crystal  space group  case  experiment  theory  remark  result
CdHgZnTe3  P3m1  -  -  PET-OMAD-S (machine-learned potential)  -  formation energy -0.29 eV per atom
AgBr4Na3  Pm-3m, no. 221  -  -  GGA-PBE  -  transverse sound velocity v_t of the polycrystalline aggregate 1.671 km/s; Θ_D (elastic) 186.2 K
BaMg2Sb2  P-3m1  at 1.5 GPa  BaMg2Sb2 (P-3m1) at ambient pressure: volume 31.92 Å³/atom (diffraction)  AM05  -  volume per atom 30.8 Å^3/atom
BaMg2Bi2  P-3m1  -  -  AM05  -  B_0 36 GPa
AgAlCuZr  P4mm, no. 99  -  -  GGA-PBE  -  volume per atom 16.9 Å^3/atom
ordered KMg0.5Zn0.5F3  Fm-3m, no. 225  -  -  r2SCAN meta-GGA  doubtful: it includes the strain energy of another functional's geometry  formation energy -3.19 eV per atom
CHfNTa  P3m1, no. 156  -  -  PW91  -  average DOS within approximately ±0.2 eV of the Fermi level 0.202 states/eV per atom; Fermi-surface average of v_F 4.829 10⁵ m/s
Ag2CuSn  I-4m2, no. 119  -  -  PBE+D3  -  average DOS within approximately ±0.2 eV of the Fermi level 0.252 states/eV per atom
Mg2N2Sr  P-3m1, no. 164  biaxial ε_∥ = +0.8%, (0001) plane  -  HSE06+D3(BJ)  -  calculated band-gap energy 2.90 eV
zinc-blende BP  F-43m  -0.75% biaxial strain in the (110) plane  unstrained BP (zincblende, F-43m): electron mass 0.67 m_e (300 K)  GGA-PBE  -  electron effective mass 0.33 m0
ordered In0.5Ga0.5N  R-3m, no. 166  biaxial ε_∥ = -1%, (0001) plane  -  GGA-PBEsol  -  arithmetic mean of the Voigt and Reuss shear moduli 109.7 GPa; Hill-averaged Young's modulus 281.0 GPa; C11 369.2 GPa; C12 167.7 GPa; C13 104.3 GPa
CTaW  R3m, no. 160  -  -  GGA-PBEsol  -  formation energy -0.29 eV per atom